compound	symmetry	case	theory	remark	result	lab value
magnesium tin telluride (Mg2SnTe3)	P-3m1, trigonal	-	r2SCAN	doubtful: the gap is so narrow that the bands may be crossed or inverted	calculated minimum direct band gap 1.282 eV	-
ordered Sn0.375Si0.125Ge0.5	Pmm2, orthorhombic	at 6 GPa	HSE06	doubtful	calculated electronic band gap 0.3 eV	-
strontium lanthanum niobium oxide (Sr2LaNbO6)	Fm-3m, cubic	-	optB88-vdW	-	volume per atom 16 Å³/atom	-
SrPbCd2O2S2	P3m1, trigonal	on the lattice of SrPbZn2O2S2	HSE06	-	calculated minimum direct band gap 3.276 eV	-
In2B4As3Bi3	P3m1	-	HSE06	-	formation enthalpy 0.4 eV atom⁻¹	-
CaScLi2Ga2	P-3m1	+3% biaxial strain in the (0001) plane	HSE06	without LO-TO splitting	highest Γ-point phonon frequency 360 1/cm	-
sodium lithium lutetium sulfide (Na2LiLu3S6)	C2/m, monoclinic	-	PBEsol	-	longitudinal wave speed cL in a polycrystal 4.326 km/s; isotropic aggregate VS 2.572 km/s; Debye temperature ΘD from the average sound velocity 310.3 K	-
TlSbF4	C2, monoclinic	+1% biaxial strain in the (001) plane	HISS	-	calculated minimum direct band gap 5.874 eV	-
CTe2	Pa-3	at 6 GPa	PBEsol+D3(BJ)	-	lowest zone-center optical phonon frequency (negative if imaginary) -191.4 1/cm	-
zinc orthogermanate	I-42m, tetragonal	-	rigid-ion Morse (force field)	doubtful: it relaxed to a cell whose proportions differ from the given one's by over 8%; without LO-TO splitting	highest Γ-point phonon frequency 854 1/cm	Zn2GeO4 (R-3): highest zone-centre phonon = 802 cm⁻¹ (micro-Raman)
Zr-V-Sn compound ZrVSn	P4/nmm, tetragonal	-	HSE06	-	formation enthalpy -0.4 eV atom⁻¹	-
2H delafossite silver aluminum oxide	-	-1% biaxial strain in the (0001) plane	PBEsol	without LO-TO splitting	highest Γ-point phonon frequency 795 1/cm	unstrained AgAlO2 (3-layer polytype, R-3m): highest zone-centre phonon = 711 cm⁻¹ (powder, Raman)
HfPdCuSi2	I-4m2	-	r2SCAN	-	volume per atom 15 Å³/atom	-
ordered Zn0.5Cd0.5I2	P2221, orthorhombic	-	optB88-vdW	-	conduction-band effective mass 0.33 mₑ	-
hafnium vanadium bromide (HfVBr6)	P-31m, trigonal	-	optPBE-vdW	-	volume per atom 31 Å³/atom	-
BeInAlTeSe3	P1, triclinic	at 1.5 GPa	optB86b-vdW	-	calculated minimum direct band gap 1.299 eV	-
La-Pd-Ga-Al compound LaPdGaAl2	Imm2, orthorhombic	-	HSE06	doubtful: it includes the strain energy of another functional's geometry	formation enthalpy -0.8 eV atom⁻¹	-
TiSi3C4	Cm, monoclinic	-	HSE06	-	calculated minimum direct band gap 2.444 eV; hole conductivity effective mass (directional harmonic mean) 0.905 mₑ	-
orthorhombic ZnGeN2	Pna21	+2% uniaxial strain along [100]	PET-MAD-S 1.6 (machine-learned potential)	-	volume per atom 11 Å³/atom	unstrained ZnGeN2 (Pna21): volume = 11.40 Å³/atom (diffraction)
ordered Ge0.75Si0.25	Pmma, orthorhombic	-1.5% biaxial strain in the (010) plane	rVV10	without LO-TO splitting	highest Γ-point phonon frequency 387 1/cm	-
indium tin selenide (In2SnSe)	I-42d, tetragonal	-	LDA	-	volume per atom 31 Å³/atom	-
Cd4SSe2Te	R3m	+1% biaxial strain in the (10-10) plane	MACE-MPA-0 (machine-learned potential)	without LO-TO splitting	highest Γ-point phonon frequency 243 1/cm	-
Sr2SnO2Se2	C2/m, monoclinic	-	r2SCAN	-	hole conductivity effective mass (directional harmonic mean) 0.907 mₑ; maximum zone-centre vibrational frequency of the computational cell 581.6 1/cm	-
CaAl2O4	P21/m	+1.6% biaxial strain in the (001) plane, other dimensions held	r2SCAN	without LO-TO splitting	highest Γ-point phonon frequency 711 1/cm	-